Computed values

Task: estimate the EAM (force field) result for AuAl (P-6m2).
Answer: minimum optical phonon frequency ω_min at the Γ point (imaginary modes negative) 198.2 cm⁻¹

Q: What does HSE06 give for BaSrPdAg (F-43m)?
A: The bulk modulus B is 30 GPa.

Q: What does r2SCAN+SOC give for MoP2 (C2/m)?
A: The formation energy per atom is -0.52 eV/atom.

Q: What does rSCAN give for TaMoW2 (Fm-3m)?
A: The formation energy per atom is -0.07 eV/atom.

Task: estimate the HSE06 result for LaYRu2Co2B4 (C222) (uniaxially strained by +1.5% along [100]) (remark: without LO-TO splitting).
Answer: maximum zone-center phonon frequency (no LO-TO splitting) 756 cm⁻¹

Task: estimate the PET-OMat-S (machine-learned potential) result for HgGa4Sb4Te (R3m) (remark: without LO-TO splitting).
Answer: maximum zone-center phonon frequency (no LO-TO splitting) 209 cm⁻¹

Task: estimate the r²SCAN result for IrPt (Pmma) (constrained to the CoPt lattice).
Answer: D(E) averaged from about 0.2 eV below to about 0.2 eV above E_F 1.361 states/eV per atom

Q: What does r²SCAN give for In2Ga2AsBi3 (Pmm2) (remark: metallic, and in good metals electrons carry most of the heat; the lattice part leaves out scattering by electrons, so may be too high)?
A: The minimum optical phonon frequency ω_min at the Γ point (imaginary modes negative) is 26.40 cm⁻¹, the lattice thermal conductivity at 300 K, averaged over x, y and z is 4.203 W/m-K and the Tr(κ_L)/3 at 300 K with zero isotopic mass variance is 4.213 W/m-K.

Task: estimate the r2SCAN+rVV10 result for MgScCu (I4mm).
Answer: D(E) averaged from about 0.2 eV below to about 0.2 eV above E_F 0.612 states/eV per atom, ⟨v_F⟩ 5.475 10⁵ m/s, orientationally averaged unscreened plasma frequency 5.464 eV, Drude ħω_p (ab-plane component) 5.446 eV, unscreened plasma frequency along c 5.498 eV and ρ_0λ averaged over transport directions 9.953 10⁻¹⁶ Ω m²

Q: What does PET-OMat-S+D3(BJ) (machine-learned potential) give for In5PSb4 (I-4)?
A: The C44 is 29.02 GPa, the polycrystalline Poisson's ratio ν (Hill average) is 0.305, the calculated Vickers hardness (empirical relation) is 3.054 GPa, the longitudinal wave speed c_L in a polycrystal is 3.619 km/s, the v_t (polycrystal) is 1.915 km/s and the θ_D from elastic constants is 198.9 K.

Task: estimate the Stillinger-Weber (force field) result for CdZn3Se2Te2 (Pm) (-3.6% biaxial strain in the (010) plane, other dimensions held) (remark: without LO-TO splitting).
Answer: maximum zone-center phonon frequency (no LO-TO splitting) 325 cm⁻¹

Task: estimate the PBEsol result for LaLuV2O8 (I-4m2) (-0.5% (001) biaxial strain) (remark: without LO-TO splitting).
Answer: maximum zone-center phonon frequency (no LO-TO splitting) 906 cm⁻¹

Q: What does BLYP give for CsBrF2 (P63/mmc) (remark: doubtful: it relaxed to a cell whose proportions differ from the given one's by over 8%)?
A: The m_e* is 1.28 m₀.

Q: What does BLYP give for K5H4Cl (Immm)?
A: The mean electronic dielectric constant ε_∞ is 2.544 and the long-wavelength refractive index n_∞ averaged over polarisation directions is 1.595.

Q: What does r²SCAN give for ScInAl2N4 (P-4m2)?
A: The V/N is 12.6 Å³ per atom.

Task: estimate the PET-OMat-S (machine-learned potential) result for Nb6MoZn (I4/mmm) (remark: without LO-TO splitting).
Answer: maximum zone-center phonon frequency (no LO-TO splitting) 221 cm⁻¹

Task: estimate the WC result for AgMg2AlS4 (I-42m).
Answer: directional harmonic mean hole mass ⟨1/m_h*⟩⁻¹ 1.652 m₀

Task: estimate the PET-OMAD-S (machine-learned potential) result for MgS (F-43m).
Answer: θ_D from elastic constants 346.8 K

Q: What does GFN1-xTB (tight binding) give for open-framework Si (Si24) (Cmcm) (uniaxially strained by -1.6% along [010])?
A: The ΔE vs. the undeformed cell is 2.434 meV atom⁻¹ and the axial stress under uniaxial loading (tensile positive) is -2.048 GPa.

Q: What does r²SCAN give for Ag2Au2SnPbO4 (C2) (remark: without LO-TO splitting)?
A: The maximum zone-center phonon frequency (no LO-TO splitting) is 553 cm⁻¹.

Task: estimate the MS2 result for TaIrSi (F-43m).
Answer: theoretical E_g (direct) 1.427 eV

Q: What does HSE06 give for Li4SO3H4 (Pm)?
A: The theoretical E_g is 5.17 eV.

Task: estimate the PBEsol result for MgZrIrCo (F-43m) (+3% (110) biaxial strain).
Answer: theoretical E_g 0.00 eV

Task: estimate the r²SCAN result for Sr2As2O2Te2Se (C2/m) (remark: doubtful: the cell and its end members may not have kept one structure).
Answer: Sr2As2O2Te3–Sr2As2O2Se3 mixing energy (C2/m endmembers as reference) -6.454 meV atom⁻¹

Q: What does PBEsol give for CdHgZn2Te4 (Cm) (uniaxially strained by +1% along [100]) (remark: without LO-TO splitting)?
A: The maximum zone-center phonon frequency (no LO-TO splitting) is 177 cm⁻¹.

Q: What does r²SCAN give for MgSnPAs (Cc)?
A: The V/N is 26.3 Å³ per atom.

Q: What does r²SCAN give for TeSO6 (R-3) (on the lattice of TeSeO6)?
A: The minimum optical phonon frequency ω_min at the Γ point (imaginary modes negative) is 192.7 cm⁻¹.

Q: What does HSE03 give for Sn2GePb5 (Pm)?
A: The theoretical E_g is 0.00 eV.

Q: What does BLYP give for Bi2CrAlO6 (R3) (constrained to the Bi2CrGaO6 lattice)?
A: The highest spin magnetic moment among all atomic sites is 2.749 Bohr magnetons.

Task: estimate the rev-vdW-DF2 result for ScNbO4 (C2/c).
Answer: theoretical E_g (direct) 3.437 eV
Experimentally, ScNbO4 (monoclinic wolframite-type, P2/c) has a band gap of 4.8 eV (powder, UV-vis diffuse reflectance).

Q: What does PBEsol give for matlockite-type BaFI (P4/nmm)?
A: The ε(0) is 9.7.
In the lab, it shows a static permittivity of 8.8.

Q: What does HSE06 give for layered hexagonal MgMoN2?
A: The V/N is 9.5 Å³ per atom.
Experimentally, it has a volume of 9.68 Å³/atom (298 K, diffraction).